r²SCAN run on CoTeSe in Pbca finished: modulus of elasticity in shear = 47 GPa, Young's modulus (Y) = 118 GPa
r²SCAN run on NaAgF2 in R-3m finished: V/N = 13.2 Å^3/atom
HSE run on CaCu3O4 in Pm-3n finished: net magnetic moment μ = 0.00 μB per atom
r²SCAN+rVV10 run on La2SiO4Te in Pbcm finished: net magnetic moment μ = 0.00 μB per atom
r²SCAN run on LiCo4P12 in Im-3, H(i) finished: H–host binding energy for a single guest atom = -0.33 eV, ΔV_rel(H_i) = 4.5 Å³, change in the cell's net magnetic moment due to a single hydrogen interstitial = 0.00 μB
r²SCAN+rVV10 run on SrLuMgGa2S6F in P312 finished: net magnetic moment μ = 0.00 μB per atom
HSE run on Ba6Sr4V6O25 in P1 finished: calculated bandgap energy = 3.73 eV
r²SCAN+rVV10 run on Ba5Pb3 in P63/mcm finished: V/N = 45.1 Å^3/atom
HSE run on SnGe2O5 in Pbam finished: calculated smallest direct band-gap energy E_g,dir = 1.85 eV, bandgap calculated with spin–orbit coupling (SOC) = 1.52 eV
r²SCAN run on Cs6CaGe8 in Pa-3 finished: K_0 = 11 GPa
r²SCAN+rVV10 run on Cs3SeS4 in C2/m finished: net magnetic moment μ = 0.00 μB per atom
r²SCAN+U+rVV10 run on Co2O3 in Cm finished: maximum local moment m_max = 2.95 μB, μ_0M_s = 0.00 T
r²SCAN+rVV10 run on Ag3Sn2Si3P6 in I-43m, (110) surface (remark: may be polar) finished: surface energy per unit area = 1.03 J m-2
HSE run on Zn3BeS4 in P-43m finished: calculated smallest direct band-gap energy E_g,dir = 4.08 eV
DD-RSH-CAM with spin-orbit coupling run on Li9WN5 in I-4 finished: calculated difference between the lowest direct and fundamental band gaps (E_dir − E_g) in DD-RSH-CAM = 0.12 eV
r²SCAN+rVV10 run on GeSi3 in P-4m2, face: (0 0 1) finished: mean surface energy of the equilibrium morphology = 1.57 J m-2, flatness of the Wulff polyhedron = 1, particle elongation (Gibbs–Wulff construction) = 1.08, equilibrium morphology sphericity = 0.96, 5 nm particle formation energy = 0.258 eV/atom
GGA-PBEsol run on Cs5Nb14O20 in I4/mmm finished: modulus of elasticity in shear = 51 GPa, Young's modulus (Y) = 128 GPa
HSE run on Cu4BeSi2S7 in Cc finished: calculated bandgap energy = 1.85 eV
r²SCAN run on Co3Ru in P63/mmc finished: density = 9.92 g/cc, energy of cohesion = 4.95 eV/atom, total DOS at the Fermi energy = 1.076 per eV per atom
the study of a defect in HSE06 (in r²SCAN's lattice) run on Ra2InPaO6 in Fm-3m, K on Ra's site finished: E_C − E_D (HSE06) = 4.99 eV, defect acceptor charge transition level (CTL) relative to E_V from the HSE06 hybrid functional = 0.23 eV, deepest defect transition level measured from the nearer of the VBM and CBM (HSE06) = 0.23 eV
r²SCAN run on Co16Al14SiB in Cm finished: enthalpy of formation = -0.47 eV/atom
r²SCAN run on ScAg3Hg2(20-1) slab in P21/m finished: vacuum work function = 4.30 eV
r²SCAN0 run on Mg8WO4(SO4)7 in Cm finished: calculated bandgap energy = 7.90 eV
r²SCAN run on VW2Ga2B4 in Immm (remark: the magnetic order is undecided) finished: net magnetic moment μ = 0.00 μB per atom
r²SCAN+rVV10 run on pyrochlore lanthanum zirconate finished: enthalpy of formation = -3.85 eV/atom [experiment: formation enthalpy = -4102 kJ/mol (powder, 298 K, high-temperature oxide melt drop solution calorimetry)]
r²SCAN+rVV10 run on CsSc16Hf6Te36 in R3 finished: density = 5.97 g/cc, ΔE vs. competing phases = 49 meV/atom, energy of cohesion = 4.63 eV/atom, total DOS at the Fermi energy = 0.15 per eV per atom
r²SCAN run on Bi2GeMoO8 in P21/m finished: enthalpy of formation = -1.72 eV/atom
HSE run on KNbO3 (potassium niobate) in R3m finished: calculated smallest direct band-gap energy E_g,dir = 4.12 eV, density = 2.03 g/cc, ΔE vs. competing phases = 708 meV/atom [experiment: KNbO3 (Amm2): density = 4.64 g/cm³ (298 K)]
r²SCAN run on Ba2U2O7 in Fd-3m finished: density = 7.54 g/cc, ΔE vs. competing phases = 63 meV/atom, energy of cohesion = 6.65 eV/atom
r²SCAN run on Ti15Ga5Sn4 in Cmcm finished: modulus of elasticity in shear = 71 GPa, Young's modulus (Y) = 176 GPa
r²SCAN run on Cu2SiSe2S in Cc finished: calculated bandgap energy = 0.91 eV
r²SCAN run on wurtzite BeO in P63mc finished: enthalpy of formation = -2.98 eV/atom [experiment: formation enthalpy = -610.9 kJ/mol (298 K)]